Simulation summary

Task: estimate the r2SCAN+rVV10 result for the (01-18) surface of BaGe(BO3)2 (R-3c).
Answer: electron affinity χ from a semilocal functional 2.00 eV and depth of the valence band maximum below the vacuum level in semilocal DFT 6.99 eV

Task: estimate the r²SCAN result for Ca3Ga2As2S2 (R-3m).
Answer: cell volume per atom 23.0 Å³/atom

Task: estimate the r²SCAN result for orthorhombic BaGa8Ru2 (Pbam).
Answer: cell volume per atom 18.2 Å³/atom

Task: estimate the r²SCAN result for the (112) surface of Hf2ZrTi2Os5Ir5Al5 (C2) (remark: may be polar).
Answer: surface energy per unit area 2.89 J/m²

Q: What does r²SCAN give for orthorhombic C3Ga2Ge4Ti4V2 (Cmc2_1)?
A: The shear modulus is 98 GPa and the Young's modulus E is 242 GPa.

Q: What does r²SCAN give for HoAgTi2O6 (Pm)?
A: The density is 6.92 g cm⁻³ and the energy above the lowest-energy combination of other phases is 40 meV/atom.

Q: What does r2SCAN+rVV10 give for tetragonal GaInS4Zn (I-4)?
A: The shear modulus is 26 GPa and the Young's modulus E is 66 GPa.

Q: What does DD-r2SCANH with spin-orbit coupling give for SrCa2GeS4 (Pm)?
A: The energy by which the lowest direct gap exceeds the band gap with the DD-r2SCANH functional is 0.00 eV.

Q: What does r²SCAN give for cubic AlCu4Zr (F-43m)?
A: The net spin moment is 0.00 Bohr magnetons per atom.

Task: estimate the r2SCAN+rVV10 result for the (10-17) surface plane of anti-CdCl2-type CY2.
Answer: surface energy per unit area 1.17 J/m²

Q: What does r2SCAN+rVV10 give for tetragonal AlKTa4Te4 (P4/m)?
A: The net spin moment is 0.00 Bohr magnetons per atom.

Q: What does r2SCAN+U give for triclinic CuO3Ti (P-1)?
A: The formation energy from the elements is -2.27 eV/atom.

Task: estimate the r²SCAN result for rhombohedral Cu3SbSe3W (R3m).
Answer: density 6.67 g cm⁻³, energy above the lowest-energy combination of other phases 70 meV/atom and E_coh 3.94 eV/atom

Task: estimate the r2SCAN+rVV10 result for TaSe3 (P21/m).
Answer: formation energy from the elements -0.76 eV/atom

Experiment gives Ag3SBr (cubic anti-perovskite, Pm-3m) a band gap of 0.97 eV (film, photothermal deflection spectroscopy).
Q: What does r2SCANh give for Ag3SBr (Cm) (no spin)?
A: The calculated band gap Eg is 1.57 eV.

Task: estimate the r²SCAN result for monoclinic Al14P8Te9 (P2_1).
Answer: density 3.24 g cm⁻³, energy above the lowest-energy combination of other phases 41 meV/atom and E_coh 3.77 eV/atom

Q: What does r²SCAN give for trigonal C2Sn2Ti2V (P-3m1)?
A: The net spin moment is 0.00 Bohr magnetons per atom.

Q: What does r²SCAN give for the (211) surface of Sm2BeGa2O7 (P-421m)?
A: The surface energy per unit area is 1.30 J/m².

Task: estimate the r²SCAN result for the (001) surface plane of monoclinic C3Hf8N4 (C2/m).
Answer: surface energy per unit area 1.78 J/m²

Q: What does r²SCAN give for orthorhombic Ag3Pd (Cmmm)?
A: The formation energy from the elements is -0.06 eV/atom.

Task: estimate the r²SCAN result for tetragonal LaNi2Si2 (I4/mmm).
Answer: root-mean-square band velocity at EF 4.49 10⁵ m/s, plasma frequency along the a axis 4.32 eV, ωp (E ∥ b) 4.32 eV and ωp,c 5.16 eV

Task: estimate the r²SCAN result for the (112) surface plane of orthorhombic Ni2SnY2 (Immm) (nonmagnetic calculation).
Answer: surface energy per unit area 1.14 J/m²

Task: estimate the r²SCAN result for rhombohedral N9O3Zr8 (R-3).
Answer: cell volume per atom 13.1 Å³/atom

Task: estimate the r2SCANh result for Ca8As2S5 (Cmc21).
Answer: cell volume per atom 25.0 Å³/atom

As measured, Bi2PdO4 (P4/ncc) has a volume of 15.68 Å³/atom (diffraction).
Task: estimate the HSE06 result for Bi2PdO4 (P4/ncc).
Answer: cell volume per atom 16.1 Å³/atom

Task: estimate the B3LYP result for Cu15Al16RhTe16S16 (P1) (no spin).
Answer: calculated band gap Eg 1.37 eV

Task: estimate the r²SCAN result for monoclinic CsO6UV (P2_1/c).
Answer: net spin moment 0.00 Bohr magnetons per atom

Q: What does r²SCAN give for the (100) surface plane of monoclinic CaHfLaO6Sc (P2_1)?
A: The ionization potential (IP) is 5.98 eV.

Q: What does r²SCAN give for rhombohedral CuO3Ta (R-3)?
A: The cell volume per atom is 11.6 Å³/atom.

Task: estimate the r²SCAN result for Na2MgB4 (R-3m).
Answer: density 2.07 g cm⁻³, E_coh 4.05 eV/atom and DOS at EF 0.24 per eV per atom

Task: estimate the r²SCAN result for orthorhombic AgO6Sb2 (Imma).
Answer: K0 120 GPa

Q: What does HSE06 give for orthorhombic AlGaO5Ti (Pnma)?
A: The calculated band gap Eg is 5.81 eV.